According to PBEsol, IrCo₃ (Cmmm, #65) ((001) biaxial strain, ε = -3%) has a density of states within about 0.2 eV of the Fermi level of 1.365 states/eV per atom, a mean Fermi velocity of 3.271 10⁵ m/s, a spin polarisation near the Fermi level of -14.45 %, a largest spin moment on one atom of 1.569 μB, an energy relative to the unstrained cell of 31.94 meV/atom and a mean in-plane stress, positive in tension of -15.80 GPa.
In the lab, unstrained TaN (ε, hexagonal, P-62m) shows a band gap of 0 eV (a metal, no gap). According to PBE, WC-type tantalum nitride (under biaxial strain of +3% in the (0001) plane, other dimensions fixed) has a calculated band gap of 0.00 eV.
Measurements on unstrained ZnS (cubic, F-43m) find an electron mass of 0.34 m_e. At the PBEsol level, cubic zinc sulfide (ε = +1.6% along [001], all other strain components zero) shows a mean electron mass of 0.17 m_e.
In experiments on ZrO2 (monoclinic, P21/c), the smallest direct gap is 5.3 eV (electron energy loss spectroscopy). At the HSE06 level, anatase-type zirconia (I4₁/amd, #141) shows a calculated smallest direct gap of 5.809 eV.